First-principles data

Measurements on Fe3Si (Fm-3m) find a formation enthalpy of -103.2 kJ/mol, or -0.2674 eV/atom (298 K, calorimetry by Sommer). We ran DFT-PBEsol on gupeiite (Fe3Si) and found that its heat of formation is -0.39 eV per atom. When KNaNiF4 (I4mm) is calculated with PET-OMat-S+D3(BJ) (machine-learned potential), the lowest Γ-point phonon frequency excluding acoustic modes (imaginary reported as negative) is -58.63 cm^-1.